Simulation summary

- zinc selenide (P63/mmc, no. 194): rMS-RPBEl D(E) averaged from about 0.2 eV below to about 0.2 eV above EF 0.126 states/eV per atom
- NiCo2TiO6 (nickel cobalt titanium oxide) (R3, no. 146): optB88-vdW (remark: doubtful: it includes the strain energy of another functional's geometry) ΔHf -1.90 eV/atom
- C6H16O14 (P-1, no. 2), at 2 GPa: rVV10 atomic volume 7.0 Å^3/atom; vs lab value: C6H16O14 (P-1) at ambient pressure: volume 7.50 Å³/atom (295 K, diffraction)
- intermetallic Pd4Ag2ZnCd (P4/mmm, no. 123): LDA lowest q = 0 optical phonon frequency ν_opt (minus sign if imaginary) 87.06 cm^-1